First-principles data

Q: What does rev-vdW-DF2 give for W₂S₃Se (#187) (P-6m2 order with 20% unlike pairs)?
A: The density is 8.053 g/cm³, the mean distance to the nearest neighbour is 2.439 Å, the lattice constant a is 3.203 Å and the lattice constant c is 25.19 Å.

Task: estimate the PBEsol+D3(BJ) result for AgCuAl (#107) (at 16 GPa).
Answer: computed band gap 0.0 eV

Q: What does r2SCAN+rVV10 give for HfTiNb₂N₄ (#10)?
A: The density of states within about 0.2 eV of the Fermi level is 0.387 states/eV per atom.

Q: What does MS2 give for L12 Fe₃Ge?
A: The density of states within about 0.2 eV of the Fermi level is 0.551 states/eV per atom, the mean Fermi velocity is 3.011 10⁵ m/s, the spin polarisation near the Fermi level is -25.69 % and the largest spin moment on one atom is 2.208 μB.
Experimentally, Fe3Ge (Pm-3m) has an ordered moment of 2.2 μB (for Fe, magnetization and Mossbauer spectroscopy).

Task: estimate the SevenNet-l3i5 (machine-learned potential) result for Hg₂BeSeTe₂ (#119).
Answer: energy of formation -0.2 eV per atom

Q: What does PBEsol give for Ga₃PAs₂ (#156)?
A: The volume is 22 Å³ per atom.

Task: estimate the rigid-ion Morse (force field) result for GeSi2O6 (C222) (-1.5% biaxial strain in the (001) plane, other dimensions held).
Answer: energy relative to the unstrained cell 5.705 meV/atom and mean in-plane stress, positive in tension -4.189 GPa

Q: What does PBE give for TaNbN₂ (#40)?
A: The longest distance from Ta to its first shell of neighbours is 2.242 Å.

Task: estimate the PET-OMAD-S (machine-learned potential) result for Al₆As (#166).
Answer: energy of formation 0.2 eV per atom

Task: estimate the PBE result for NiSi2 (Fm-3m).
Answer: lowest optical phonon at the zone centre (negative if imaginary) 295.9 cm⁻¹

Task: estimate the HSE06@PBE result for CdZnTe₂ (#160) (-2.25% biaxial strain in the (0001) plane).
Answer: computed band gap 1.7 eV

Task: estimate the PBE+D3(BJ) result for rock-salt NaBr (-3.6% biaxial strain in the (001) plane, other dimensions held).
Answer: hole mass (harmonic mean over directions) 0.898 m_e, energy relative to the unstrained cell 14.61 meV/atom and mean in-plane stress, positive in tension -2.831 GPa